{"formula": "tetragonal UAsTe", "sg": "I4/mmm", "xc": "HSE06 hybrid DFT", "net moment [μB per atom]": 0.74, "experiment": "saturation moment per atom = 0.43 μB (magnetization)"}
{"formula": "C14H6Br2O2", "sg": "P-1", "case": "at 6 GPa", "xc": "r²SCAN+D3(BJ)", "remark": "doubtful", "hole mass (harmonic mean over directions) [m_e]": 4.445}
{"formula": "NiV2Se6", "sg": "C2/m", "xc": "r2SCAN meta-GGA", "remark": "doubtful: it includes the strain energy of another functional's geometry", "energy of formation [eV per atom]": -0.60}
{"formula": "ZnGeAs2", "sg": "P-4m2", "xc": "HSE06 hybrid DFT", "remark": "doubtful", "theoretical smallest direct gap [eV]": 0.321, "experiment": "ZnGeAs2 (I-42d): band gap = 1.15 eV"}